[DFT (r2SCAN)] GeSi5C5Sn [P2]: lattice parameter a = 4.681 Å, b lattice parameter = 4.675 Å, lattice parameter c = 7.332 Å
[DFT (LDA)] intermetallic Ni₃Al₂AgCu₉ [Cm, No. 8] (remark: doubtful: it includes the strain energy of another functional's geometry): ΔE_mix vs. R3m NiAgCu₃ and R3m NiAlCu₃ = -24.39 meV atom⁻¹
[DFT (r2SCAN)] rutile germanium(IV) oxide [P4₂/mnm, No. 136], palladium on the germanium site, 1 in 16: theoretical largest Eg near the Fermi energy = 2.170 eV, theoretical E_gap (HOMO-LUMO) = 2.170 eV [observed: undoped GeO2 (rutile, P42/mnm): band gap 4.68 eV (10 K, optical absorption)]
[optB88-vdW] Y₂IrSi₂ (yttrium iridium silicide) [P4/mbm, No. 127], (100) facet, 9.7 Å film: N(E) within ~0.2 eV of EF = 0.675 states/eV per atom
[DFT (r2SCAN)] ZnPd₇As₂Te₂ [I4/mmm, No. 139], aluminum on the arsenic site, 1 in 4: substitution energy E_sub = 0.26 eV
[DFT-PBEsol] Sr₂FeAlO₆ (strontium iron aluminum oxide) [P4/mmm, No. 123], neutral oxygen vacancy (next to 1 Al and 1 Fe), 40-atom cell: N(E) within ~0.4 eV of EF = 0.195 states/eV per atom, spin polarization near EF = -5.09 %, maximum local spin moment = 2.584 Bohr magnetons
[r2SCAN+SOC] Y₈PTe₄Se₃ [R3̄m, No. 166], neutral interstitial helium atom, 32-atom cell: N(E) within ~0.4 eV of EF = 0.389 states/eV per atom
[PET-MAD-S 1.6 (machine-learned potential)] Mo₂Nb₂CN₃ [P2/m, No. 10] (remark: without LO-TO splitting): maximum zone-center phonon frequency (no LO-TO splitting) = 667 cm-1
[PET-OMAD-S (machine-learned potential)] ScAl₂Si₂ (scandium aluminum silicide) [P3̄m1, No. 164]: second-order elastic constant C44 = 56.96 GPa, ν (Hill average) = 0.286, isotropic aggregate VP = 6.998 km s⁻¹, transverse wave speed cT in a polycrystalline solid = 3.829 km s⁻¹, θD from elastic constants = 484.3 K
[PBEsol+U] α-divanadium pentoxide, phosphorus on the oxygen site (2-fold site), 10% P (remark: doubtful: the moment doesn't fit the electron count, so bands are partly filled on this k-mesh): net μ_spin per cell = 1.75 Bohr magnetons, maximum local spin moment = 0.760 Bohr magnetons
[DFT (r2SCAN)] CdMg₃ZnO₅ (cadmium magnesium zinc oxide) [P1, No. 1]: electron band mass = 0.31 mₑ
[hybrid DFT (HSE06)] La4Ti3O12 [R-3], Pd substituting for Ti (site 1 of 2), 1 in 6: lattice parameter a = 5.557 Å, lattice parameter c = 26.11 Å, mean dopant–neighbour distance over the 6 closest atoms = 1.979 Å, relative change in volume per atom = 0.228 %
[EAM (force field)] TiTa [Cmmm]: cell volume per atom = 17.9 A^3/atom
[hybrid DFT (HSE06)] YFe₄Ge₂ (yttrium iron germanide), (100)-oriented film, about 7 Å thick, with Sn for the outermost Ge: total magnetic moment per atom = 1.60 μ_B/atom
[DFT (r2SCAN)] hexagonal gadolinium sesquioxide [P3̄m1, No. 164], cerium on the gadolinium site, 1 in 12: net μ_spin per cell = 78 Bohr magnetons, maximum local spin moment = 6.753 Bohr magnetons
[HISS] Li₃CuCl₄ (lithium copper chloride) [R3m, No. 160], (112̄0) facet, 7.6 Å film: IP = 6.82 eV
[OFR2] Ni₂GaP (nickel gallium phosphide), (010)-oriented film, about 8 Å thick (on the ordered crystal's own axes), with Sb for the outermost P: N(E) within ~0.2 eV of EF = 0.436 states/eV per atom
[HSE03] Ca₃CuIn₃Si₂ (calcium copper indium silicide) [P6̄2m, No. 189], (101̄0) facet, 12.5 Å film: theoretical energy gap = 0.00 eV
[rev-vdW-DF2] 2H-vanadium(IV) sulfide [P6₃/mmc, No. 194], 2D sheet, 1 layer: workfunction = 6.12 eV
[hybrid DFT (HSE06)] Cs₂InCl₅ (cesium indium chloride) [I4mm, No. 107]: Voigt–Reuss–Hill shear modulus = 3.46 GPa, VRH Young's modulus = 9.16 GPa, second-order elastic constant C11 = 13.23 GPa, second-order elastic constant C12 = 5.75 GPa, second-order elastic constant C13 = 6.76 GPa, second-order elastic constant C33 = 12.88 GPa
[DFT-PBEsol] CdZnMg₂S₃Se [Amm2, No. 38]: cell volume per atom = 23.0 A^3/atom
[r2SCAN+D3(BJ)] LaPdGe2 [Cmcm], (001) surface, 8.8 Å film: theoretical energy gap = 0.00 eV
[optB86b-vdW] SrSbAsO₆ [P312, No. 149]: theoretical largest Eg near the Fermi energy = 3.254 eV, theoretical E_gap (HOMO-LUMO) = 3.254 eV
[DFT-PBEsol] BaCuZn2 [R3m], (11-20) surface, 8.6 Å film: γ_surf = 0.82 J/m^2
[r2SCAN-L] UB₂ (uranium diboride) [P6/mmm, No. 191], lanthanum on the uranium site, 1 in 12: N(E) within ~0.4 eV of EF = 1.024 states/eV per atom
[r2SCAN+SOC] (101̄0)-oriented intermetallic LaRhGa surface [P6̄2m, No. 189], 6.1 Å film (remark: doubtful: it includes the strain energy of another functional's geometry): γ_surf = 1.12 J/m^2
[DFT-PBEsol] intermetallic BaMgAu₂Ga [I4̄m2, No. 119]: N(E) within ~0.4 eV of EF = 0.531 states/eV per atom
[hybrid DFT (HSE06)] Co₃Ga₂SnGe (cobalt gallium tin germanide) [C2/c, No. 15]: N(E) within ~0.4 eV of EF = 0.198 states/eV per atom, spin polarization near EF = -0.58 %, maximum local spin moment = 1.049 Bohr magnetons
[RPA@r2SCAN] cadmium metagermanate ilmenite [R3̄, No. 148]: formation energy from the elements = -1.67 eV per atom
[DFT (r2SCAN)] NbRhNi2 [P4/mmm]: N(E) within ~0.4 eV of EF = 0.605 states/eV per atom
[DFT (r2SCAN)] CaCuAs (calcium copper arsenide) [P31m, No. 157], nickel on the copper site, 1 in 9: lattice parameter a = 6.801 Å, lattice parameter c = 4.198 Å, mean dopant–neighbour distance over the 12 closest atoms = 2.941 Å, relative change in volume per atom = -0.526 %
[DFT (r2SCAN)] (110)-oriented intermetallic TiCo₂Sn surface [P4/mmm, No. 123], 8.7 Å film (remark: doubtful: it includes the strain energy of another functional's geometry): γ_surf = 1.29 J/m^2